Simulation summary

| Formula | Space group | Theory | Calculated band gap [eV] | experimental value |
|---|---|---|---|---|
| AlAs$_4$CuGe$_2$Si$_4$ | C222 | DFT-HSE06 | 0.4 | - |
| KLi$_2$P$_2$Y | P$\bar{3}$m1 | r²SCAN+rVV10 | 1.3 | - |
| C$_2$N$_2$NbTi$_3$ | P4/mmm | DFT-r2SCAN | 0.0 | - |
| MgNb$_2$Ni$_3$Sb$_4$ | I$\bar{4}$2d | DFT-HSE06 | 0.0 | - |
| BeP$_2$Zr | I$\bar{4}$2d | DFT-r2SCAN | 0.8 | - |
| ordered Mn$_2$Ga$_{0.5}$Al$_{2.5}$ | C2/m | DFT-r2SCAN | 0.0 | - |
| Li$_2$N$_2$W | P6$_3$/mmc | DFT-HSE06 | 1.3 | - |
| rock-salt ytterbium monoxide | - | DFT-HSE06 | 0.6 | YbO (Fm-3m): band gap 0.25 eV (film, optical absorption) |
| Li2BiSbSe2S2 | R-3m | DFT-HSE06 | 1.2 | - |
| Ag$_2$BeSe$_4$Si | I$\bar{4}$ | DFT-HSE06 | 2.5 | - |
| GaNZr$_3$ | Pm$\bar{3}$m | DFT-r2SCAN | 0.0 | - |
| SiO$_2$ (silica) | P2$_1$2$_1$2$_1$ | DFT-HSE06 | 7.5 | SiO2 (quartz, P3121): band gap 9.0 eV (approximate) |
| SrHg4Cd | P-6 | DFT-r2SCAN | 0.0 | - |
| LuPPt | F$\bar{4}$3m | HSEsol | 0.0 | - |
| GaSe$_3$Y | R3m | DD-r²SCANH with spin-orbit coupling | 1.2 | - |
| B$_2$BeO$_7$SiSr | R3 | DFT-r2SCAN | 4.0 | - |
| K$_2$Se$_2$Te | Cmc2$_1$ | DD-r²SCANH with spin-orbit coupling | 1.4 | - |
| Ca3AgHgN3 | I4mm | r²SCAN+rVV10 | 0.0 | - |
| BaO (barium oxide) | P6$_3$/mmc | DFT-HSE06 | 3.5 | BaO (Fm-3m): band gap 4.2 eV (single crystal) |
| As$_4$B$_2$Cs | I222 | DFT-HSE06 | 1.4 | - |
| HfMgO$_6$Y$_2$ | P2$_1$/c | DFT-HSE06 | 6.4 | - |
| Au3Cr7O12 | P63/mcm | DFT-HSE06 | 2.4 | - |
| LiO$_3$Sc$_2$ | P6$_3$/mmc | DFT-r2SCAN | 0.0 | - |
| Cu$_3$SiTe$_3$ | P$\bar{3}$1m | DFT-r2SCAN | 0.0 | - |
| Cd$_3$In$_2$Se$_6$ | P$\bar{3}$m1 | DFT-HSE06 | 0.0 | - |
| KInSiTe4 | I222 | DFT-HSE06 | 1.5 | - |
| Ca2PbGeTe4 | Cm | DFT-HSE06 | 1.5 | - |
| CsF$_6$Fe | R$\bar{3}$ | DFT-HSE06 | 4.3 | - |
| B$_4$N$_2$O$_3$ | Cm | DFT-HSE06 | 5.7 | - |
| Al$_3$Te$_5$Tl | P2$_1$ | DFT-r2SCAN | 1.4 | - |
| BRu$_2$Zn | P$\bar{6}$m2 | DFT-r2SCAN | 0.0 | - |
| Rb6NaYZr2As6 | Ibam | DFT-HSE06 | 1.4 | - |